DFT results

rocksalt BaSe (Fm-3m) was studied in revTPSS, where its TO phonon frequency at Γ equals 106 cm^-1. Experimentally, BaSe (Fm-3m) has a zone-centre TO phonon of 100 cm⁻¹. Within rev-vdW-DF2, NbIr (P4/mmm) is found to have a mean atomic volume of 15.8 Å³ per atom. Experimentally, it has a volume of 15.68 Å³/atom (diffraction).